At the optB88-vdW level, TaNiSi (space group F-43m) shows a single-crystal elastic constant C44 of 70.33 GPa, a Poisson's ratio (Voigt–Reuss–Hill average) of 0.338, a longitudinal wave velocity of the polycrystalline aggregate of 5.314 km s⁻¹, a transverse sound velocity v_t of the polycrystalline aggregate of 2.631 km s⁻¹ and a Debye temperature from elastic constants of 355.0 K.
According to DFT-LDA, B1 LuS has a single-crystal elastic constant C44 of 25.37 GPa, a Poisson's ratio (Voigt–Reuss–Hill average) of 0.302, a longitudinal wave velocity of the polycrystalline aggregate of 4.558 km s⁻¹, a transverse sound velocity v_t of the polycrystalline aggregate of 2.425 km s⁻¹ and a Debye temperature from elastic constants of 306.8 K.
According to MACE-MPA-0 (machine-learned potential), PdCuIr4 (space group P4/mmm, No. 123) has a single-crystal elastic constant C44 of 83.64 GPa, a Poisson's ratio (Voigt–Reuss–Hill average) of 0.368, a longitudinal wave velocity of the polycrystalline aggregate of 4.242 km s⁻¹, a transverse sound velocity v_t of the polycrystalline aggregate of 1.936 km s⁻¹ and a Debye temperature from elastic constants of 253.1 K.
At the PET-OMat-S (machine-learned potential) level, Fe2CoPd2 (space group I4mm) shows a single-crystal elastic constant C44 of 84.03 GPa, a Poisson's ratio (Voigt–Reuss–Hill average) of 0.357, a longitudinal wave velocity of the polycrystalline aggregate of 4.808 km s⁻¹, a transverse sound velocity v_t of the polycrystalline aggregate of 2.269 km s⁻¹ and a Debye temperature from elastic constants of 320.8 K.
At the PET-OMAD-S (machine-learned potential) level, NbTa5C6 (space group P-3m1, No. 164) shows a single-crystal elastic constant C44 of 203.6 GPa, a Poisson's ratio (Voigt–Reuss–Hill average) of 0.283, a longitudinal wave velocity of the polycrystalline aggregate of 6.108 km s⁻¹, a transverse sound velocity v_t of the polycrystalline aggregate of 3.357 km s⁻¹ and a Debye temperature from elastic constants of 501.7 K.
At the MACE-MPA-0 (machine-learned potential) level, CaZn5O6 (space group P31m, No. 157) shows a single-crystal elastic constant C44 of 31.25 GPa, a Poisson's ratio (Voigt–Reuss–Hill average) of 0.372, a longitudinal wave velocity of the polycrystalline aggregate of 5.698 km s⁻¹, a transverse sound velocity v_t of the polycrystalline aggregate of 2.570 km s⁻¹ and a Debye temperature from elastic constants of 365.3 K.
At the r2SCAN meta-GGA level, L12 Pt3Sn (space group Pm-3m) shows a single-crystal elastic constant C44 of 74.57 GPa, a Poisson's ratio (Voigt–Reuss–Hill average) of 0.365, a longitudinal wave velocity of the polycrystalline aggregate of 4.182 km s⁻¹, a transverse sound velocity v_t of the polycrystalline aggregate of 1.928 km s⁻¹ and a Debye temperature from elastic constants of 255.0 K.
At the PET-OMat-S+D3(BJ) (machine-learned potential) level, ordered Ge0.5Sn0.5S1.5Se0.5 (space group P3m1, No. 156) shows a single-crystal elastic constant C44 of 10.99 GPa and a Poisson's ratio (Voigt–Reuss–Hill average) of 0.276.
According to PET-MAD-S 1.6 (machine-learned potential), NaSr2CBr (space group P4mm, No. 99) has a single-crystal elastic constant C44 of 6.19 GPa.
Experiment gives Mo (Im-3m) a C44 of 110 GPa (bcc, single crystal, 298 K), a Poisson's ratio of 0.31 (293 K), a longitudinal speed of sound of 6475 m/s (293 K), a transverse speed of sound of 3350 m/s (bcc) and a Debye temperature of 460 K (calorimetric, low-temperature specific heat). According to DFT (PBE), Mo has a single-crystal elastic constant C44 of 101.2 GPa, a Poisson's ratio (Voigt–Reuss–Hill average) of 0.302, a longitudinal wave velocity of the polycrystalline aggregate of 6.408 km s⁻¹, a transverse sound velocity v_t of the polycrystalline aggregate of 3.414 km s⁻¹ and a Debye temperature from elastic constants of 452.9 K.
According to PET-OMAD-S+D3(BJ) (machine-learned potential), ordered GaTe0.5Se0.5 (space group P3m1, No. 156) has a single-crystal elastic constant C44 of 15.53 GPa and a Poisson's ratio (Voigt–Reuss–Hill average) of 0.246.
At the MACE-MPA-0 (machine-learned potential) level, SrMgCuP2 (space group P3m1, No. 156) shows a single-crystal elastic constant C44 of 36.53 GPa, a Poisson's ratio (Voigt–Reuss–Hill average) of 0.248, a longitudinal wave velocity of the polycrystalline aggregate of 5.150 km s⁻¹, a transverse sound velocity v_t of the polycrystalline aggregate of 2.983 km s⁻¹ and a Debye temperature from elastic constants of 354.9 K.
At the DFT (PBE) level, ordered CdS0.5Se0.25Te0.25 (space group P3m1, No. 156) shows a single-crystal elastic constant C44 of 12.30 GPa, a Poisson's ratio (Voigt–Reuss–Hill average) of 0.357, a longitudinal wave velocity of the polycrystalline aggregate of 3.551 km s⁻¹, a transverse sound velocity v_t of the polycrystalline aggregate of 1.674 km s⁻¹ and a Debye temperature from elastic constants of 181.7 K.
At the SevenNet-0 (machine-learned potential) level, ordered Ta0.5Nb0.5N (space group P-62m, No. 189) shows a single-crystal elastic constant C44 of 145.6 GPa, a Poisson's ratio (Voigt–Reuss–Hill average) of 0.299, a longitudinal wave velocity of the polycrystalline aggregate of 6.823 km s⁻¹, a transverse sound velocity v_t of the polycrystalline aggregate of 3.654 km s⁻¹ and a Debye temperature from elastic constants of 546.0 K.
According to rigid-ion Morse (force field), ordered Sn0.5Si0.5O2 (space group P-3m1, No. 164) has a single-crystal elastic constant C44 of 18.09 GPa.
At the MACE-MPA-0 (machine-learned potential) level, GdLaSi4 (space group I-4m2, No. 119) shows a single-crystal elastic constant C44 of 47.35 GPa, a Poisson's ratio (Voigt–Reuss–Hill average) of 0.290, a longitudinal wave velocity of the polycrystalline aggregate of 5.056 km s⁻¹, a transverse sound velocity v_t of the polycrystalline aggregate of 2.747 km s⁻¹ and a Debye temperature from elastic constants of 334.2 K.